DFT results

SiO2: α-quartz with 1 Al and 1 H added, and 2 O and 1 Si removed, in charge state +2, structure e2c2cb by PBEsol -> energy from the start -0.25 eV
KGaH2 (potassium gallium hydride) [P3121, no. 152] by r2SCAN -> net magnetic moment 0.00 μB/atom
NaMoO6P [Fddd, no. 70], compare: structure by PBEsol -> volume in PBEsol 14.60 Å³ per atom, formation energy in PBEsol -2.142 eV per atom; vs experiment: NaMoO6P (P21/c): volume 12.76 Å³/atom (diffraction)
HfO2: polar orthorhombic HfO2 with 1 Al and 3 H added, and 1 Hf removed, structure 0de406 by PBEsol -> energy from the start -0.30 eV